At the DFT (PBE) level, Tm2Fe17B3 (R-3m) shows a volume of 12.3 Å3/atom.
According to CHGNet 0.3.0 (machine-learned potential), SrBaHf2O6 (P4/mmm) (+0.8% biaxial strain in the (110) plane) has a volume of 14.7 Å3/atom.
At the GFN1-xTB (tight binding) level, α-Si3N4 (P31c) (-1.5% biaxial strain in the (11-20) plane) shows a volume of 11.2 Å3/atom. As measured, unstrained Si3N4 (P31c) has a volume of 10.49 Å³/atom (diffraction).
According to DFT (PBEsol), Sr2HfTiO6 (Amm2) (-4.5% uniaxial strain along [010]) has a volume of 12.7 Å3/atom.